Simulation summary

DFT-LDA gives PbSiCSn (space group Pmm2, #25) (+2% strain along the [010] axis, no transverse cell relaxation) an electronic DOS in a window of about ±0.2 eV centered on the Fermi energy of 0.278 states/eV per atom and a mean Fermi velocity ⟨vF⟩ of 8.563 10⁵ m/s.

PET-OMat-S (machine-learned potential) predicts that Co2Al13Pb (space group Amm2) has a V/N of 16.5 Å³ per atom.

DFT-LDA predicts that ordered NbW0.5Mo0.5S4 (space group Pmm2, #25) (remark: doubtful: the average over energy may be far from the value at the Fermi level itself, and can even change the other way) has an electronic DOS in a window of about ±0.4 eV centered on the Fermi energy of 0.445 states/eV per atom.

GW (G0W0 from PBE) gives ordered In0.75Ga0.25Se0.75S0.25 (space group P3m1, #156) (under an applied pressure of 4 GPa) a calculated bandgap of 1.42 eV.

GGA-PBE gives Na2PtO2 (space group Immm, #71) ((001) plane strained biaxially by +2.4%, remaining dimensions unchanged) an electron band mass of 0.90 m₀.

WC predicts that ordered Zr0.5Ti0.5TaIr2Si2 (space group Pm, #6) (ε_biax = -3% in the (001) plane) has an electronic DOS in a window of about ±0.4 eV centered on the Fermi energy of 0.506 states/eV per atom.

GGA-PBEsol predicts that HfZr3N4 (space group C2/m) (+1.6% uniaxial strain along [010]) has an electronic DOS in a window of about ±0.2 eV centered on the Fermi energy of 0.311 states/eV per atom, an energy difference ΔE with respect to the unstrained lattice of 3.340 meV atom⁻¹ and a uniaxial stress (tension positive) of 5.751 GPa.

PET-OMAD-S (machine-learned potential) predicts that Ta2O5 (space group Pmmn, #59) (+1.5% strain applied along the [001] axis) has a V/N of 13.9 Å³ per atom. Experiment gives unstrained Ta2O5 (Pmmm) a volume of 12.73 Å³/atom (diffraction).